DFT-PBEsol gives ordered Al0.5Ga0.5VSe4 (space group #5) a formation energy of -0.45 eV/atom.

DFT (LDA) gives ordered GeS0.5Te0.5 (space group #8) a formation energy of -0.18 eV/atom.

DFT-PBE predicts that Si2CGe (space group P3m1) has a formation energy of 0.36 eV/atom.

DFT (LDA) predicts that Zn3S2Se (space group P3m1) (remark: doubtful: it includes the strain energy of another functional's geometry) has a formation energy of -0.81 eV/atom.

DFT (LDA) gives ordered In0.75Ga0.25P0.25Sb0.25As0.5 (space group #6) a formation energy of -0.18 eV/atom.

rev-vdW-DF2 predicts that Bi2S3 (space group #12) has a formation energy of -0.41 eV/atom. Experimentally, Bi2S3 (orthorhombic, Pnma) has a formation enthalpy of -143.1 kJ/mol (298 K).

DFT (LDA) gives GeTe (space group #72) (remark: doubtful: it includes the strain energy of another functional's geometry) a formation energy of 0.09 eV/atom. As measured, GeTe (R3m) has a formation enthalpy of -0.169 eV/atom (298 K).

DFT (LDA) gives AuGe2SbTe5 (space group #156) (remark: doubtful: it includes the strain energy of another functional's geometry) a formation energy of -0.03 eV/atom.

SevenNet-l3i5+D3(BJ) (machine-learned potential) gives NaO3Ta (space group #161) (remark: doubtful) a formation energy of -2.70 eV/atom. As measured, NaO3Ta (orthorhombic perovskite, Pnma) has a formation enthalpy of -1378 kJ/mol (powder, 298 K, oxide melt solution calorimetry with thermochemical cycle).

PET-MAD-S 1.6 (machine-learned potential) predicts that ZrMo2S6 (space group Cm) (remark: doubtful: it includes the strain energy of another functional's geometry) has a formation energy of -1.13 eV/atom.

DFT (r2SCAN) predicts that O5Ta2 (space group #59) has a formation energy of -3.10 eV/atom. As measured, O5Ta2 (phase not stated) has a formation enthalpy of -2040 kJ/mol (298 K).

PET-OMat-S+D3(BJ) (machine-learned potential) predicts that a sheet of TaReS4 (space group Pm) (1 layer) has a formation energy of -0.88 eV/atom.

PET-MAD-S 1.6 (machine-learned potential) predicts that AlB2-type B2Zr has a formation energy of -1.07 eV/atom. Measurements on it find a formation enthalpy of -308.78 kJ/mol.

PET-OMAD-S (machine-learned potential) gives an isolated sheet of GeSb2Zn (space group #115) (1L nanosheet) (remark: doubtful: it includes the strain energy of another functional's geometry) a formation energy of 0.27 eV/atom.

DFT-PBEsol gives Pb3Pt4SnTi4 (space group #215) a formation energy of -0.60 eV/atom.

DFT-PBE predicts that ordered Sc0.25In0.5Al0.25N (space group #10) has a formation energy of -0.48 eV/atom.

DFT-PBEsol predicts that AlCN3NbTa2 (space group #25) (remark: doubtful: it includes the strain energy of another functional's geometry) has a formation energy of -0.96 eV/atom.

DFT-PBEsol gives an isolated sheet of ordered W0.5Mo0.5O2 a formation energy of -2.02 eV/atom.

DFT-PBEsol predicts that ordered Hf0.25Ti0.75O2 (space group #71) has a formation energy of -3.25 eV/atom.

MACE-MPA-0 (machine-learned potential) gives α-SiZr a formation energy of -0.95 eV/atom. As measured, it has a formation enthalpy of -37 kcal/mol (FeB type, 298 K).

PET-OMAD-S (machine-learned potential) gives CGeSiSn (space group #156) a formation energy of 0.36 eV/atom.

rev-vdW-DF2 predicts that Sb4SSe3Te2 (space group Cm) has a formation energy of -0.24 eV/atom.

rSCAN gives SnPtSe4 (space group C2/m) (remark: doubtful: it includes the strain energy of another functional's geometry) a formation energy of -0.41 eV/atom.

PET-OMat-S (machine-learned potential) gives an isolated sheet of BrCdI3Sn (space group #8) (1L nanosheet) (remark: doubtful: it includes the strain energy of another functional's geometry) a formation energy of -0.75 eV/atom.

DFT-PBEsol gives AlBMo MAB phase (space group #63) a formation energy of -0.49 eV/atom. Experiment gives AlBMo (Cmcm) a formation enthalpy of -132 kJ/mol (layered orthorhombic AlBMo, ceramic, 298 K, thermal analysis and calorimetry with literature data for MoB and Al).

SevenNet-0 (machine-learned potential) gives Ce2Cu5Ni5 (space group #38) a formation energy of -0.26 eV/atom.

DFT-PBEsol predicts that rock-salt AgCl (space group #225) has a formation energy of -0.42 eV/atom. Experimentally, it has a formation enthalpy of -127.07 kJ/mol (cerargyrite, 298 K).

PET-OMat-S+D3(BJ) (machine-learned potential) predicts that an isolated sheet of HfS5SeSn2 (space group #8) (1L nanosheet) has a formation energy of -0.76 eV/atom.

DFT-PBEsol predicts that Au4BiGa2SbSn4 (space group #111) has a formation energy of -0.11 eV/atom.

r2SCAN+rVV10 predicts that PdTe2 (space group Pa-3) (remark: doubtful: it includes the strain energy of another functional's geometry) has a formation energy of -0.31 eV/atom. Measurements on PdTe2 (P-3m1) find a formation enthalpy of -75.75 kJ/mol (298.15 K, solution calorimetry).

rSCAN gives AsP3 (space group #8) (remark: doubtful: it includes the strain energy of another functional's geometry) a formation energy of 0.07 eV/atom.

PW91 gives γ-BrCu (remark: doubtful: it includes the strain energy of another functional's geometry) a formation energy of -0.34 eV/atom. As measured, BrCu (F-43m) has a formation enthalpy of -104.6 kJ/mol (sphalerite).